Calculated properties

According to r2SCANh, barium on the titanium site in antiferrodistortive SrTiO3 (1/8 substitution) has a computed widest gap near the Fermi level of 1.759 eV, a computed gap between filled and empty levels of 0.571 eV, a net spin moment of the cell of 2 μB and a largest spin moment on one atom of 0.338 μB. As measured, SrTiO3 (perovskite, I4/mcm) has a band gap of 3.25 eV (single crystal, 8 K, time-gated photoluminescence).

At the MACE-MPA-0 (machine-learned potential) level, CaTaNb2O8 [Cm] shows a bulk modulus of 128 GPa.

At the HSE06 hybrid DFT level, Y4SnC2Bi(11-20) surface [P-6m2] (7.2-Å-thick slab) shows a density of states within about 0.2 eV of the Fermi level of 0.260 states/eV per atom.

According to MACE-MPA-0 (machine-learned potential), KLuO2(11-20) surface [R-3m] (10.1-Å-thick slab) has a surface energy of 1.01 J/m².